crystal & space group & case & measured & method & remark & result \\
\hline
LaCe2Fe3Ge9 (lanthanum cerium iron germanide) & Fmm2 & +1% biaxial strain in the (001) plane & - & DFT-PBEsol & - & DOS within ~0.4 eV of EF 1.413 states/eV per atom; strain-induced change in total energy 2.239 meV per atom; average in-plane normal stress (+ tensile, − compressive) 1.904 GPa \\
Ba2Co3P3 (barium cobalt phosphide) & Immm & on the lattice of Ba2Pd3P3 & - & DFT-PBEsol & - & DOS within ~0.4 eV of EF 0.994 states/eV per atom; spin polarisation in the vicinity of the Fermi level -15.28 %; maximum spin magnetic moment on a single atom 0.980 μ_B \\
La8Sc2Sb2SeS3 & C2/m & - & - & DFT (LDA) & - & DOS within ~0.4 eV of EF 1.086 states/eV per atom \\
AgSb2Br12 & P-1 & - & - & r2SCAN+D3(BJ) & - & DOS within ~0.4 eV of EF 0.423 states/eV per atom \\
VSi2C3 & Cm & - & - & optB86b-vdW & - & DOS within ~0.4 eV of EF 0.413 states/eV per atom; spin polarisation in the vicinity of the Fermi level 42.50 %; maximum spin magnetic moment on a single atom 0.866 μ_B \\
Cu3AgO4 (copper silver oxide) & Fmmm & - & - & vdW-DF3-opt1 & doubtful: the average over energy may be far from the value at the Fermi level itself, and can even change the other way & DOS within ~0.4 eV of EF 0.511 states/eV per atom \\
Ca2FeO3Cl & P4/nmm & -1% biaxial strain in the (001) plane & Ca2FeO3Cl (P4/nmm): ordered moment = 3.89 μB (for Fe, at 4 K, by neutron diffraction, on a powder) & DFT (r2SCAN) & - & DOS within ~0.4 eV of EF 0.172 states/eV per atom; spin polarisation in the vicinity of the Fermi level -62.25 %; maximum spin magnetic moment on a single atom 3.906 μ_B; strain-induced change in total energy 2.004 meV per atom; average in-plane normal stress (+ tensile, − compressive) -2.064 GPa \\
ThBi & Imma & - & - & r2SCAN-L & - & DOS within ~0.4 eV of EF 0.979 states/eV per atom \\